DFT results

crystal	symmetry	functional	bulk modulus K [GPa]	observed
Hg$_3$Se$_2$S	Cc	r2SCAN+rVV10	56	-
ReNb$_2$Hf	Immm	r2SCAN meta-GGA	191	-
LiNbO3-type MgGeO$_3$	-	r2SCAN meta-GGA	206	bulk modulus = 213 GPa (powder, X-ray diffraction in a diamond-anvil cell to 10 GPa)
Zr$_3$HfO	Pm$\bar{3}$m	r2SCAN+rVV10	138	-